According to DFT (PBEsol), Al₂GeSe [I-42d] has a volume of 23.8 Å^3/atom.
According to hybrid DFT (HSE06), indium antimonide (InSb) [Cmcm] (-0.5% biaxial strain in the (010) plane) has an electronic density of states near the Fermi level (within about 0.4 eV) of 0.317 states/eV per atom.
At the r²SCANh level, CsTl₂NbTe₄ [I-42m] shows a calculated E_g^dir of 2.404 eV.
At the PET-OMat-S (machine-learned potential) level, TaAuGa₂ [P4/mmm] shows a volume of 16.6 Å^3/atom.
At the DFT (r2SCAN) level, Co₃Pt₂Cu [C2/m] (-1.5% biaxial strain in the (001) plane) shows an electronic density of states near the Fermi level (within about 0.2 eV) of 0.641 states/eV per atom, a spin polarization near E_F of -56.12 %, a maximum spin magnetic moment on a single atom of 2.015 μ_B, an E_strain of 6.107 meV per atom and an average in-plane stress (tensile positive) of -5.127 GPa.
According to PET-OMat-S (machine-learned potential), WTi2SiC4 [P3m1] has a B_0 of 180 GPa.
According to rVV10, C₅H₇N₁₁O₆ [P-1] (at 2 GPa) has a volume of 9.0 Å^3/atom. In the lab, C5H7N11O6 (P-1) at ambient pressure shows a volume of 9.97 Å³/atom (150 K, diffraction).
At the hybrid DFT (HSE06) level, B2 CoGa (+3.6% uniaxial strain along [001], other dimensions held) shows a calculated VBM–CBM gap of 0.00 eV.
At the r²SCAN+D3(BJ) level, ZrTaS₂Te₂ [P3m1] (-1.2% uniaxial strain along [1-100]) shows an average lateral strain of 0.267 %.
At the DFT (r2SCAN) level, Ba₂SrInO [P4/mmm] shows a B_0 of 36 GPa.
According to PET-MAD-S 1.6 (machine-learned potential), lead (Pb) [Im-3m] (+0.5% uniaxial strain along [001]) has a volume of 31.2 Å^3/atom. In experiments on unstrained Pb (Fm-3m), the volume is 30.32 Å³/atom (diffraction).
According to DFT (r2SCAN), SrGaAlSe₄ [P4/nbm] has a heat of formation of -1.35 eV per atom.
According to DFT (r2SCAN), MgTl₂Se₄ [P-42m] has a heat of formation of -0.58 eV per atom.
According to DFT (r2SCAN), K2MoBr5I [I4mm] has a calculated VBM–CBM gap of 0.00 eV.
According to rSCAN, Pb2Sn2SeS3 [I4/mmm] (remark: doubtful: it includes the strain energy of another functional's geometry) has a heat of formation of -0.54 eV per atom.
According to hybrid DFT (HSE06), TiNbRh2Cu [Ama2] (on the lattice of TiNbCo2Cu) has an electronic density of states near the Fermi level (within about 0.4 eV) of 0.501 states/eV per atom.
At the PET-OMAD-S (machine-learned potential) level, WAs [Cmcm] (+3% biaxial strain in the (001) plane) shows a volume of 15.9 Å^3/atom.
According to DFT-LDA, GeSi₂O₆ [C222] has a calculated E_g^dir of 4.613 eV.
According to TASK, AgBC4N4 [P-43m] (at 6 GPa) (remark: doubtful) has an effective mass of electrons of 2.96 m₀.
At the DFT (PBEsol) level, Nb₂V₂C₃ [C2/m] (remark: without LO-TO splitting) shows a top zone-centre optical mode of 721 cm-1.
According to DFT (PBEsol), CoPt [P4/nmm] has a magnetization M of 1.04 μB per atom. As measured, CoPt (P4/mmm) has a saturation moment per atom of 1.2 μB (magnetization).
According to DFT-LDA, CrNiCo₄Al₂ [R-3m] has an electronic density of states near the Fermi level (within about 0.2 eV) of 1.260 states/eV per atom, a spin polarization near E_F of 19.73 % and a maximum spin magnetic moment on a single atom of 1.361 μ_B.
At the DFT (PBEsol) level, Fe₃Co₂Pt₆Ni [Amm2] (at 1.5 GPa) shows an electronic density of states near the Fermi level (within about 0.4 eV) of 1.017 states/eV per atom, a spin polarization near E_F of -40.20 % and a maximum spin magnetic moment on a single atom of 2.939 μ_B.
At the SevenNet-l3i5 (machine-learned potential) level, MgCu₂SiSSe₃ [P1] (P1 order with 50% unlike pairs) shows a transverse sound velocity v_t of the polycrystalline aggregate of 2.272 km/s and a Debye temperature (elastic) of 272.6 K.